DFT results

[HSE06] Sr3CaSn4O12 (Pm), neutral O vacancy (site 2 of 8), 40-atom cell: calculated width of the largest electronic gap close to E_F = 1.840 eV, calculated gap between the highest occupied and lowest unoccupied levels = 1.840 eV
[r²SCAN] rock-salt MgSe: calculated width of the largest electronic gap close to E_F = 2.449 eV, calculated gap between the highest occupied and lowest unoccupied levels = 2.449 eV; vs measured: MgSe (zinc blende, F-43m): band gap = 4.05 eV (300 K)
[SCAN0] Rb2ZrCl4Br2 (I4/m): calculated width of the largest electronic gap close to E_F = 5.467 eV, calculated gap between the highest occupied and lowest unoccupied levels = 5.467 eV; vs measured: Rb2ZrCl4Br2 (alloy, Fm-3m): optical gap = 3.78 eV (optical band gap)
[HSE03] CaMoSiO5 (C2/c, #15): calculated width of the largest electronic gap close to E_F = 2.013 eV, calculated gap between the highest occupied and lowest unoccupied levels = 0.969 eV, largest single-site spin moment (m_max) = 1.198 Bohr magnetons
[r²SCAN] ordered Ge0.125Si0.875 (Cm, #8), Mg_Si defect (site 3 of 7), Mg doping level: 3.57%: calculated width of the largest electronic gap close to E_F = 0.554 eV, calculated gap between the highest occupied and lowest unoccupied levels = 0.000 eV
[r²SCAN] ZrP2O6F2, neutral v_F defect in a sheet, 33 atoms/cell: calculated width of the largest electronic gap close to E_F = 2.598 eV, calculated gap between the highest occupied and lowest unoccupied levels = 2.598 eV
[LDA] K7NbAs4 (Pmn2_1, #31), Sr_K defect (3-fold site), 1 out of 14 (remark: doubtful: the moment doesn't fit the electron count, so bands are partly filled on this k-mesh): calculated width of the largest electronic gap close to E_F = 0.652 eV, calculated gap between the highest occupied and lowest unoccupied levels = 0.000 eV; vs measured: undoped K7NbAs4 (Pmn21): band gap = 1.8 eV
[GGA-PBEsol] GaPO2S2 (P1, #1), As_P defect, 1 out of 6: calculated width of the largest electronic gap close to E_F = 2.384 eV, calculated gap between the highest occupied and lowest unoccupied levels = 2.384 eV
[TM] Ga4BAs5 (I-4, #82), Ge_As defect (next to 4 Ga), 1 out of 15: calculated width of the largest electronic gap close to E_F = 1.175 eV, calculated gap between the highest occupied and lowest unoccupied levels = 0.000 eV
[r²SCAN] NiS6F2 (C2/m, #12), Cl_F defect, 1 out of 8: calculated width of the largest electronic gap close to E_F = 1.149 eV, calculated gap between the highest occupied and lowest unoccupied levels = 1.149 eV
[HSE06] GdO2 (C2/m, #12), S_O defect (4-fold site), 1 out of 16: calculated width of the largest electronic gap close to E_F = 4.715 eV, calculated gap between the highest occupied and lowest unoccupied levels = 4.715 eV, total spin moment m_s of the cell = 56 Bohr magnetons, largest single-site spin moment (m_max) = 6.948 Bohr magnetons
[HSE06] InGa2AsSb2 (Pm, #6), Si_As defect (next to 4 Ga), 1 out of 4: calculated width of the largest electronic gap close to E_F = 0.421 eV, calculated gap between the highest occupied and lowest unoccupied levels = 0.000 eV